At the r²SCAN level, NaMgSb (P4/nmm, No. 129) shows a volume of 27.4 Å³ per atom. When it is measured, the volume is 27.57 Å³/atom (diffraction).